Computed values

With WC, we obtain for fcc Ag a density of states within about 0.2 eV of the Fermi level of 0.263 states/eV per atom and a mean Fermi velocity of 14.21 10⁵ m/s.
With MACE-MPA-0 (machine-learned potential), we obtain for α-quartz SiO2 in P3221 a volume of 13 Å³ per atom. In experiments on it, the volume is 12.58 Å³/atom (diffraction).
Calculations on Mn2GaSi in Pmn21 (spins ferromagnetic) with DFT (PBE) yield a lattice constant a of 3.853 Å, a lattice constant b of 5.675 Å, a lattice constant c of 4.811 Å, a density of 6.557 g/cm³ and a mean distance to the nearest neighbour of 2.422 Å.
Calculations on B3 Co1 Mo3 in Cmcm, No. 63 with DFT (PBE) yield a largest spin moment on one atom of 0.000 μB.
With PET-OMat-S (machine-learned potential), we obtain for delafossite CuInO2 in R-3m (-0.5% biaxial strain in the (10-10) plane) a lowest optical phonon at the zone centre (negative if imaginary) of 125.7 cm⁻¹.
Calculations on Ba1 Mn1 Sb2 in I4/mmm, No. 139 (uniaxial strain ε = +1.5% along [110]) with SevenNet-0 (machine-learned potential) yield a volume of 31 Å³ per atom. In the lab, unstrained Ba1 Mn1 Sb2 (I4/mmm) shows a volume of 31.22 Å³/atom (diffraction).
With DFT (PBEsol), we obtain for L12 FePt₃ in Pm3̄m, No. 221 (remark: not the ground state) a volume of 14 Å³ per atom. In the lab, it shows a volume of 14.42 Å³/atom (diffraction).
With DFT (PBE), we obtain for wurtzite GaN a bulk modulus of 183 GPa. Measurements on it find a bulk modulus of 180 GPa.
With r2SCAN meta-GGA, we obtain for Mo1 N2 Nb1 in P3̄m1, No. 164 ((0001) biaxial strain, ε = -2%) a strain normal to the (0001) plane of 0.989 %.
Calculations on Be1 La2 Sb2 Te1 in P6̄m2, No. 187 (external pressure of 1.5 GPa) with rev-vdW-DF2 yield a volume of 37 Å³ per atom.
Calculations on Ge1 O4 Si1 in P2, No. 3 (uniaxial strain ε = -0.5% along [001]) with mBJ yield a mean electron mass of 0.63 electron masses.
With r2SCAN+D3(BJ), we obtain for P2 W1 in I4/mmm, No. 139 a density of 10.13 g/cm³, a mean distance to the nearest neighbour of 2.585 Å, a lattice constant a of 3.217 Å, a lattice constant c of 7.788 Å and a mean distance from the P site to its 4 nearest neighbours of 2.602 Å. As measured, P2 W1 (α, C2/m) has a density of 9.3 g/cm³.
Calculations on Mo1 W1 in R3̄m, No. 166 (external pressure of 6 GPa) with DFT (PBE) yield a volume of 16 Å³ per atom.
Calculations on Cd2 Mn1 Te3 in Cm, No. 8 with DFT (PBEsol) yield a shortest distance from Cd to its first shell of neighbours of 2.783 Å and a longest distance from Cd to its first shell of neighbours of 2.806 Å.
Calculations on Cu1 H2 Na1 S2 in C2, No. 5 with DFT (PBEsol) yield a calculated smallest direct gap of 2.652 eV.
With r2SCAN meta-GGA, we obtain for Hf2CB in R-3m a density of states within about 0.2 eV of the Fermi level of 0.358 states/eV per atom and a mean Fermi velocity of 6.353 10⁵ m/s.
Calculations on Ge2 O6 Sn1 in C222, No. 21 with HSE06@PBE yield a calculated band gap of 4.1 eV.
With DFT (PBEsol), we obtain for Ba1 Hg1 O2 in R3̄m, No. 166 an elastic constant C33 of 140.4 GPa, an elastic constant C44 of 5.43 GPa, a Poisson's ratio (Hill average) of 0.393, a longitudinal speed of sound in a polycrystal of 3.221 km/s, a transverse speed of sound in a polycrystal of 1.353 km/s and an elastic Debye temperature of 159.6 K.
Calculations on Ba1 Bi1 Na1 O6 Zr1 in I4̄m2, No. 119 with MACE-MPA-0+D3(BJ) (machine-learned potential) yield a volume of 15 Å³ per atom.
With r2SCAN meta-GGA, we obtain for rutile MgF2 in P42/mnm (-1.5% uniaxial strain along [100]) a calculated band gap of 8.1 eV. Experimentally, unstrained MgF2 (P42/mnm) has an optical gap of 11.8 eV (single crystal).
With DFT (PBEsol), we obtain for layered α-LiAlO₂ an energy of formation of -2.8 eV per atom. In the lab, LiAlO2 (phase not stated) shows a formation enthalpy of -284.5 kcal/mol, or -3.084 eV/atom.
With DFT (PBE), we obtain for beta-FeB (uniaxial strain ε = +2.25% along [010]) a volume of 8 Å³ per atom. Experimentally, unstrained FeB (Pnma) has a volume of 8.23 Å³/atom (300 K, diffraction).
With WC, we obtain for Cr1 O3 V1 in R32, No. 155 a largest spin moment on one atom of 2.164 μB.
Calculations on RuPdGe in P4/nmm (+3% biaxial strain in the (001) plane) with DFT (PBE) yield a net moment of 0.1 μB per atom.
Calculations on HfNbO4 in R-3m with MACE-MPA-0 (machine-learned potential) yield an elastic constant C44 of 154.6 GPa, a Poisson's ratio (Hill average) of 0.345, a longitudinal speed of sound in a polycrystal of 6.806 km/s, a transverse speed of sound in a polycrystal of 3.310 km/s and an elastic Debye temperature of 501.4 K.
With PET-MAD-S 1.6 (machine-learned potential), we obtain for SnGeSi4 in C2221 a longitudinal speed of sound in a polycrystal of 6.034 km/s, a transverse speed of sound in a polycrystal of 3.482 km/s and an elastic Debye temperature of 406.0 K.
With PBE0@PBE, we obtain for Ba1 O6 Sr1 Zr2 in P4/mmm, No. 123 a calculated band gap of 5.9 eV.
With PBEsol+U, we obtain for Mg3Zn2CdSe6 in P31m a bulk modulus of 53 GPa.
Calculations on Mg1 Te2 Zn1 in P4̄m2, No. 115 with DFT (PBE) yield a calculated band gap of 1.5 eV.
With HSE06@PBE, we obtain for cubic KZnF₃ (ε = -2.25% along [001], all other strain components zero) a calculated smallest direct gap of 8.078 eV.
Calculations on SiGe in P-6m2 (-1% biaxial strain in the (10-10) plane) with MACE-MPA-0 (machine-learned potential) yield a volume of 22 Å³ per atom.
Calculations on Mg1 S1 Se1 Sn1 in R3m, No. 160 with DFT (PBEsol) yield a density of 4.745 g/cm³, a mean distance to the nearest neighbour of 2.742 Å, a lattice constant a of 3.956 Å, a lattice constant c of 19.68 Å and a mean distance from the Sn site to its 6 nearest neighbours of 2.928 Å.